{"compound": "wurtzite zinc selenide", "system": "-1% isotropic strain within the (0001) plane", "method": "Stillinger-Weber (force field)", "volume [Å³ per atom]": 23, "expt.": "unstrained ZnSe (P63mc): volume 22.39 Å³/atom (diffraction)"}